DFT results

We ran r2SCAN meta-GGA on KLaS2 [P6_3/mmc] and found that its static dielectric constant is 11.9.

We ran DFT (PBEsol) on CsBiS2 [R3m] and found that its formation energy is -0.81 eV/atom.

We ran PET-OMat-S (machine-learned potential) on L10 MnPd [P4/mmm] (uniaxial strain ∥ [001]: +2%) (remark: doubtful: it relaxed to a cell whose proportions differ from the given one's by over 8%) and found that its volume is 15.2 Å³/atom. In experiments on unstrained MnPd (P4/mmm), the volume is 14.84 Å³/atom (diffraction).

We ran r2SCAN meta-GGA on CaNi3B [P4mm] (cell parameters taken from CaPt3B) and found that its mean distance to the nearest neighbour is 2.222 Å.

When ordered HgS0.5Se0.5 [R3m] is calculated with optPBE-vdW, the volume is 29.3 Å³/atom.

When Ru2Rh4In5Ga [I4mm] (+3% uniaxial strain along [110]) is calculated with LDA+SOC, the density of states within about 0.4 eV of the Fermi level is 0.462 states/eV per atom.

When In5ScN6 [P31m] is calculated with GFN1-xTB (tight binding), the bulk modulus is 80 GPa.

When PdPt2As2 [R-3m] is calculated with r2SCAN meta-GGA, the formation energy is -0.37 eV/atom.

When Ta2RuAl3 [R-3m] is calculated with rev-vdW-DF2, the calculated band gap is 0.00 eV.

We ran rVV10 on Bi3S3O2 [I4/mmm] (remark: without LO-TO splitting) and found that its highest zone-center phonon is 489 cm-1.

When Mg2IrSi2 [P4/mbm] is calculated with r2SCAN+SOC, the volume is 16.1 Å³/atom.

When CaNiF6 [R-3] (+3% uniaxial strain along [1-100]) is calculated with r2SCAN+rVV10, the energy relative to the unstrained cell is 0.825 meV/atom and the uniaxial stress, positive in tension is 0.720 GPa.